According to HLE17, orthorhombic PtPdGe2 (space group Pmn21) (+1.5% biaxial strain parallel to (001), zero out-of-plane strain) has a density of electronic states g(E) within roughly 0.2 eV on either side of the Fermi level of 0.296 states/eV per atom. According to r²SCAN+rVV10, orthorhombic CO (space group Pnma) has an orientationally averaged effective hole mass (harmonic average) of 4.590 m₀. According to MACE-MPA-0 (machine-learned potential), monoclinic ordered Mg0.8Hg0.2S0.4Te0.6 (space group Cm) (remark: without LO-TO splitting) has a highest Γ-point phonon frequency of 336 cm⁻¹. According to DFT-LDA, cubic Mn4N (space group Pm-3m) (biaxially strained by +1.5% in the (110) plane) has a volume per atom of 9.9 Å^3/atom. In experiments on unstrained Mn4N (Pm-3m), the volume is 11.57 Å³/atom (diffraction). According to DFT-LDA, Ti8NiHg3 (space group P4/mmm) (on the lattice of Ti8NiZn3) has a density of electronic states g(E) within roughly 0.4 eV on either side of the Fermi level of 0.972 states/eV per atom. According to HSE06 hybrid DFT, NbFe2Co8 (space group C2/m) (+1.8% shear strain between [010] and [100]) has a magnetization M of 1.79 μ_B/atom. According to HSE06+D3(BJ), HfTi2Te6 (space group P-31m) (P-31m order with 67% unlike pairs) has a theoretical electronic band gap of 0.00 eV. According to Hartree-Fock, orthorhombic ordered In0.25Al0.75As0.25Sb0.75 (space group Amm2) has a median optical transition energy E_med of 9.722 eV. According to DFT (PBEsol), LaMn7O12 (space group Im-3) has a theoretical electronic band gap of 0.00 eV. According to HSE06 hybrid DFT, ilmenite-type CuVO3 (space group R-3) (+4.5% uniaxial strain along [0001], other dimensions held) has a theoretical lowest direct bandgap of 1.588 eV. According to LDA (VWN), LaYBi2 (space group P4/mmm) has a density of electronic states g(E) within roughly 0.2 eV on either side of the Fermi level of 0.139 states/eV per atom. At the HSE06 hybrid DFT level, orthorhombic MnInSi (space group Pnma) shows a ρ of 7.527 g/cm^3, a nearest-neighbor distance averaged over all atoms of 2.473 angstrom, a cell parameter a of 6.623 angstrom, a length of lattice vector b of 3.238 angstrom, a cell length c of 8.141 angstrom and an average distance from the In site to its 14 nearest neighbors of 2.893 angstrom.